Computed values

| Formula | Method | Volume [Å³/atom] | experiment |
|---|---|---|---|
| OII-hafnium oxide | PBEsol | 9.8 | HfO2 (P21/c): volume 11.53 Å³/atom (diffraction) |